- Zn5S4Se (R3m): PBEsol lattice constant a 3.827 angstrom, unit-cell parameter c 47.01 angstrom, mass density 4.461 g cm⁻³, average nearest-neighbor distance ⟨dNN⟩ 2.332 angstrom
- gallium(II) sulfide (R-3m): PBE+D3(BJ) lattice constant a 3.616 angstrom, unit-cell parameter c 23.08 angstrom, mass density 3.880 g cm⁻³, average nearest-neighbor distance ⟨dNN⟩ 2.358 angstrom, shortest Ga nearest-neighbour distance 2.358 angstrom, longest Ga–X distance (X = first-shell neighbor) 2.450 angstrom; vs observed: a = 3.605, c = 23.45 Å (3-layer polytype, powder X-ray diffraction); GaS (hexagonal (lamellar), P63/mmc): density 3.86 g/cm³
- Zn2HfSnO6 (R3), under an applied pressure of 16 GPa: PBEsol lattice constant a 5.173 angstrom, unit-cell parameter c 13.68 angstrom, mass density 8.234 g cm⁻³, average nearest-neighbor distance ⟨dNN⟩ 1.961 angstrom, shortest Zn nearest-neighbour distance 1.948 angstrom, longest Zn–X distance (X = first-shell neighbor) 1.954 angstrom
- GaB3As2Sb2 (P3m1), at 8 GPa: PBEsol lattice constant a 3.577 angstrom, unit-cell parameter c 12.04 angstrom, mass density 6.168 g cm⁻³, average nearest-neighbor distance ⟨dNN⟩ 2.129 angstrom, shortest Ga nearest-neighbour distance 2.318 angstrom, longest Ga–X distance (X = first-shell neighbor) 2.543 angstrom